DFT results

compound; symmetry; case; functional; remark; result; measured
Be-doped GaAs (10^19.72 cm⁻³) grown at 1000 °C with an anion share of 0.7; -; -; HSE (33% exact exchange) defect energies in mass action; -; "log₁₀ of the free-hole density n_h in cm⁻³ 19.72; log10 of the compensating charge concentration in cm⁻³ 17.22; solute supersaturation Δμ -0.189 eV"; -
cerous oxide; P-3m1, #164; -; r2SCAN; -; "largest atom-resolved magnetic moment 0.90 μ_B; saturation magnetisation μ_0M_s 0.00 T; energetic preference for ferromagnetism over the lowest-lying alternative ordering -3 meV per magnetic atom"; -
(1 1 0) La2MgNi2 surface; P4/mbm, #127; spin polarization neglected; r2SCAN; -; work function Φ 3.01 eV; -
Na4BaO3; C2/m, #12; element: Na, temperature: 600, vacancies: 2; PET-MAD, by classical dynamics; -; "log10 Na self-diffusivity (or upper limit) in MD simulations with a universal machine-learned force field at T = 600 K and 2% Na-site vacancy concentration -5.70 cm²/s; log₁₀ σ_Na (ionic, 600 K, 2% of Na sites vacant, universal-potential MD, value or upper limit) -0.23 S/cm; Na diffusion activation energy E_a (2% of Na sites vacant, MD with a universal MLIP) 0.25 eV"; -
NdSF; P4/nmm, #129; -; r2SCAN; -; "ρ 6.00 g cm⁻³; decomposition energy (negative if stable) -55 meV atom⁻¹"; density = 6.23 g/cm³ (tetragonal PbFCl type, X-ray density)
GaAlN2; R3m; -; HSE06+D3; -; "calculated smallest valence-to-conduction band separation at the same k-point 4.21 eV; ρ 4.87 g cm⁻³; decomposition energy (negative if stable) 23 meV atom⁻¹"; -
(0 2 1) Ba2ThC6 surface; Cmmm, #65; -; r2SCAN+rVV10; -; surface energy σ 0.59 J m⁻²; -
30-nm-thick germanium film containing 1.3×10²⁰ phosphorus atoms/cm³ on a wafer with 1×10¹⁷ aluminum atoms/cm³ after heat treatment at 800 °C for 15 seconds; -; -; VASP (LDA); -; electrically active surface concentration 7.15 10¹⁹ cm⁻³; -
Ac2OsSiAs; P4/nmm, #129; -; r2SCAN; -; volume per atom 27.9 Å³ per atom; -
(1 1 2) NdNi2Sb2 surface; P4/nmm, #129; -; r2SCAN; on (112), next to Nd and Ni; r2SCAN final-state (FS) energy of CH4 split into neighbouring adsorbates 0.24 eV; -
Li2PdF4; P21/c, #14; -; r2SCAN+rVV10, averaged at 300 K; -; average effective mass of holes 1.41 m₀; -
Cu2Al; Cmcm, #63; -; r2SCAN; -; net magnetization 0.00 μB/atom; -
AcNiSi2; Cmcm, #63; -; r2SCAN; -; volume per atom 19.4 Å³ per atom; -
cubic-phase GaN containing 10^15 magnesium atoms/cm³ and 10^19 indium atoms/cm³, grown in 10^0 bar of hydrogen at 860 °C (anion share 1) and subsequently heat-treated at 850 °C; -; -; our DFT code (r2SCAN); hydrogen from H2 or its compound with the anion, whichever gives it the lower chemical potential; "Fermi level at 300 K 0.297 eV; acceptor level measured from the valence-band edge 0.127 eV"; -
Na3MgH5; P4/mbm; neutral H vacancy; r2SCAN; -; "vacancy formation energy of the most electronegative element 1.12 eV; vacancy-induced change in total magnetic moment 1 μ_B"; -
InAs on AlGaSb2 at −1% strain, cation first; -; -; PBEsol; -; magnitude of ε_barrier 0.219 %; -
BePtF6; R-3, #148; -; r2SCAN; -; E_f -2.16 eV/atom; -
NaF; Pm-3m; -; r2SCAN; -; bulk modulus K 60 GPa; bulk modulus = 103 GPa (B2, powder, isothermal, high-pressure phase, extrapolated to zero pressure, derivative assumed 4, static compression)
Ho2Mo2C3; C2/m, #12; -; r2SCAN; -; volume per atom 14.6 Å³ per atom; volume = 14.50 Å³/atom (diffraction)
Be-doped BAs (10^19.7 cm⁻³) grown at 850 °C with an anion share of 0.6; -; -; HSE (25% exact exchange, 33% in cubic BN) defect energies in mass action; in holes, at the solubility limit; doping limit in cm⁻³ (log10) 18.87; -
NiTi2S4; C2/m; -; r2SCAN+rVV10; -; E_f -1.36 eV/atom; -
strained InAs with ε = +1.3%; -; -; VASP (HSE06, coarse mesh); -; "log10 of the direct Auger recombination coefficient for holes -27.27 cm⁶/s; energy offset of the lowest satellite valley (X or L) 1.19 eV"; -
(1 1 0) Th2Au surface; I4/mcm, #140; -; r2SCAN; -; surface energy σ 1.35 J m⁻²; -
(10-12) Ta5Ga3 surface; P63/mcm, #193; -; r2SCAN; -; work function Φ 4.43 eV; -